compound; space group; method; shear modulus of elasticity [GPa]; Young's modulus [GPa]; experiment
CdAsP; Pna21; r2SCAN+rVV10; 26; 67; -
zinc-blende GaN; F-43m; r²SCAN; 113; 284; "GaN (F-43m): Young's modulus = 293 GPa (film, Berkovich nanoindentation); GaN (P63mc): shear modulus = 118 GPa"
tetragonal O2PbY2; I4/mmm; r²SCAN; 33; 85; -
YPtAs; P63/mmc; r²SCAN; 49; 129; -